GGA-PBEsol run on MoCu3Co2 (P-6m2) finished: ρ = 9.347 g/cm3, mean nearest-neighbour distance = 2.521 Å, cell parameter a = 2.553 Å, lattice constant c = 12.73 Å, average distance from the Cu site to its 12 nearest neighbors = 2.569 Å
r²SCAN run on Pd2Cd (P6_3/mmc) (remark: doubtful) finished: ρ = 10.84 g/cm3
GGA-PBEsol run on Pt2Ag3 (I4/mmm) finished: ρ = 14.96 g/cm3, mean nearest-neighbour distance = 2.781 Å, cell parameter a = 2.781 Å, lattice constant c = 20.48 Å, average distance from the Ag site to its 12 nearest neighbors = 2.824 Å
GGA-PBEsol run on Hf4Fe3Pt (Pmmm) finished: ρ = 14.24 g/cm3, mean nearest-neighbour distance = 2.684 Å, cell parameter a = 3.174 Å, lattice parameter b = 4.486 Å, lattice constant c = 8.818 Å, average distance from the Pt site to its 14 nearest neighbors = 2.940 Å
GGA-PBEsol run on PuGe3 (Pm-3m) (remark: not the ground state) finished: ρ = 10.45 g/cm3, mean nearest-neighbour distance = 2.961 Å, cell parameter a = 4.188 Å, average distance from the Ge site to its 12 nearest neighbors = 2.961 Å; vs experimental value: density = 10.07 g/cm³ (AuCu3 type, X-ray), a = 4.223 Å (cubic)
r²SCAN run on Pt2CuAl4 (C2/m) finished: ρ = 9.240 g/cm3, mean nearest-neighbour distance = 2.561 Å, cell parameter a = 8.825 Å, lattice parameter b = 3.812 Å, lattice constant c = 6.087 Å, angle β between the conventional lattice vectors a and c = 99.66 degrees
r²SCAN run on Hf3TiIr6 (Amm2) finished: ρ = 17.52 g/cm3, mean nearest-neighbour distance = 2.667 Å, cell parameter a = 4.636 Å, lattice parameter b = 4.640 Å, lattice constant c = 15.30 Å, average distance from the Ir site to its 10 nearest neighbors = 2.845 Å
GGA-PBEsol run on MnNi12Ag3 (P4/mmm) finished: ρ = 9.661 g/cm3, mean nearest-neighbour distance = 2.513 Å, cell parameter a = 3.596 Å, lattice constant c = 14.39 Å, average distance from the Mn site to its 12 nearest neighbors = 2.490 Å
rev-vdW-DF2 run on 1T-NbS2 finished: ρ = 4.597 g/cm3, mean nearest-neighbour distance = 2.478 Å, cell parameter a = 3.346 Å, lattice constant c = 5.851 Å, average distance from the Nb site to its 6 nearest neighbors = 2.478 Å; vs experimental value: NbS2 (P-3m1): a = 3.42, c = 5.938 Å (film, 293 K, synchrotron powder XRD); NbS2 (rhombohedral, R3m): density = 4.4 g/cm³ (298 K)
r²SCAN run on Fe3In (P6_3/mmc) finished: ρ = 8.300 g/cm3, mean nearest-neighbour distance = 2.536 Å, cell parameter a = 5.496 Å, lattice constant c = 4.319 Å, average distance from the In site to its 12 nearest neighbors = 2.766 Å
r²SCAN run on Y4HfZr3O14 (R-3m) finished: ρ = 5.950 g/cm3, mean nearest-neighbour distance = 2.126 Å, cell parameter a = 7.408 Å, lattice constant c = 18.17 Å, average distance from the Zr site to its 6 nearest neighbors = 2.083 Å
GGA-PBEsol run on Mg5PrLu2 (I4/mmm) finished: ρ = 5.085 g/cm3, mean nearest-neighbour distance = 3.150 Å, cell parameter a = 5.220 Å, lattice constant c = 14.68 Å, average distance from the Lu site to its 14 nearest neighbors = 3.405 Å